1. Mg3Ag2Ga9 in C2/m: DFT-PBEsol volume 17.9 Å³ per atom
2. Ru$_{2}$PtCuAl$_{2}$ in Cmmm: MACE-MPA-0 (machine-learned potential) volume 13.5 Å³ per atom
3. Ba3SrSn2O8 in Cm: DFT-r2SCAN volume 16.1 Å³ per atom
4. LaAg2SnGe in I4mm: DFT-PBEsol volume 22.0 Å³ per atom
5. Nb3W2Mo in P4/mmm: DFT-r2SCAN volume 16.8 Å³ per atom
6. MgScZr in P4/nmm: PET-OMat-S (machine-learned potential) volume 23.3 Å³ per atom
7. ScInAl2N4 in C2/m: DFT-r2SCAN volume 10.1 Å³ per atom
8. chalcopyrite zinc germanium diphosphide: DFT-r2SCAN volume 19.9 Å³ per atom; vs experiment: volume 20.05 Å³/atom (diffraction)
9. Cs$_{3}$NaLa$_{2}$Ru$_{2}$O$_{12}$ in P$\bar{4}$m2: DFT-PBEsol volume 15.6 Å³ per atom
10. alpha-silver vanadium trioxide: MACE-MPA-0 (machine-learned potential) volume 16.2 Å³ per atom; vs experiment: volume 14.08 Å³/atom (diffraction)
11. LaPd$_{2}$GeSb in P4/nmm: DFT-r2SCAN volume 21.1 Å³ per atom
12. Pd$_{2}$Ag$_{7}$ in P$\bar{6}$2m: DFT-r2SCAN volume 16.9 Å³ per atom
13. Cu2GeSTe2 in Imm2: DFT-r2SCAN volume 23.8 Å³ per atom
14. PtAu3B4 in C222: DFT-r2SCAN volume 14.3 Å³ per atom
15. L12 Mn$_{3}$Sb: r2SCAN+rVV10 volume 16.4 Å³ per atom
16. ScAg3AsPO8 in Cm: DFT-r2SCAN volume 13.0 Å³ per atom